Calculated properties

Formula & Space group & System & experiment & Method & Remark & Result \\
\hline
CsKSb2O4 & C2 & - & - & DFT-r2SCAN & - & length of lattice vector a 7.875 Å; length of lattice vector b 9.973 Å; c-axis lattice parameter 5.555 Å; density ρ 4.392 g/cm3; avg. NN distance rNN 2.183 Å; ∠(a, c) of the conventional cell 123.8 deg \\
scandium(III) selenide & R-3m & - & Sc2Se3 (Sc2S3 type, orthorhombic, Fddd): density = 4.55 g/cm³ (298 K) & HSE06+D3 & - & length of lattice vector a 3.856 Å; c-axis lattice parameter 28.57 Å; density ρ 4.425 g/cm3; avg. NN distance rNN 2.645 Å \\
InGaAsSb & P4mm & - & - & DFT (LDA) & - & mean density of states in a window of roughly ±0.2 eV centred on EF 0.373 states/eV per atom; mean Fermi velocity ⟨vF⟩ 8.020 10⁵ m/s \\
InGa2Sn & Fm-3m & - & - & DFT-PBEsol & - & mean Fermi velocity ⟨vF⟩ 12.95 10⁵ m/s; polarization-averaged intraband plasma energy 10.71 eV; (ρλ)_avg over directions 6.430 10⁻¹⁶ Ω m² \\
Hf2AlSi2 & Immm & (010) in-plane biaxial strain of +1.6% & - & vdW-DF3-opt2 & - & mean density of states in a window of roughly ±0.2 eV centred on EF 0.424 states/eV per atom \\
dicalcium cuprate & Immm & -2% [100] uniaxial strain & unstrained Ca2CuO3 (Immm): band gap = 1.7 eV (electron spectroscopy) & DFT-HSE06 & - & calculated E_gap 0.00 eV \\
Mg3PtGa3Ge2 & P-62m & - & - & DFT-PBEsol & - & ρ(300 K) 13.5 μΩ cm \\
seleninyl fluoride & Pca21 & at 2 GPa & SeOF2 (Pca21) at ambient pressure: volume = 16.44 Å³/atom (diffraction) & PET-OMAD-S+D3(BJ) (machine-learned potential) & - & mean atomic volume 13.8 A^3/atom \\
ZrPt2Ga & P63/mmc & - & - & DFT-PBEsol & without LO-TO splitting & highest phonon wavenumber at q = 0 (without LO–TO splitting) 223 cm-1 \\
WAlO4 & Cmmm & (001) biaxial strain, ε∥ = +2%, ε⊥ = 0 & - & DFT-PBEsol & - & lowest zone-center optical phonon frequency (negative if imaginary) 177.2 cm-1 \\
MgTaCo2 & P4/mmm & -0.8% biaxial strain in the (001) plane & - & DFT-PBEsol & - & lowest zone-center optical phonon frequency (negative if imaginary) 149.1 cm-1 \\
KGaGeS4 & I-4 & - & - & DFT-r2SCAN & - & ε(0) 7.3 \\